Simulation summary

[DFT-PBEsol] Ba4TeSI2 (P-1): E_f = -1.76 eV atom⁻¹
[MACE-MPA-0 (machine-learned potential)] Ga3Al4P6As (R3m): volume per atom = 21.2 Å3/atom
[MACE-MPA-0 (machine-learned potential)] AgAu5In4Sb4 (P-1), +1.5% biaxial (100) strain at constant perpendicular cell length: strain energy per atom = 3.998 meV atom⁻¹, mean biaxial stress (tension positive) = 1.619 GPa
[DFT-r2SCAN] FeB (Pnma), spins up-up-down-down: magnetization M = 0.00 μB/atom; vs expt.: FeB (Pnma): saturation moment per atom = 0.549 μB (powder, magnetometry)
[DFT-r2SCAN] K4Cu2AsSb (Amm2), -3% uniaxial strain along [100]: volume per atom = 29.9 Å3/atom
[PET-OMat-S (machine-learned potential)] TaAu3 (Pmmn): bulk modulus = 168 GPa
[DFT-PBEsol] Y2NbVO8 (I-4m2), -0.5% isotropic strain within the (110) plane: strain energy per atom = 0.438 meV atom⁻¹, mean biaxial stress (tension positive) = -0.915 GPa
[MACE-MPA-0 (machine-learned potential)] vanadium monoselenide (P63/mmc), +2.4% isotropic strain within the (10-10) plane (remark: not the ground state): strain energy per atom = 3.048 meV atom⁻¹, mean biaxial stress (tension positive) = 1.247 GPa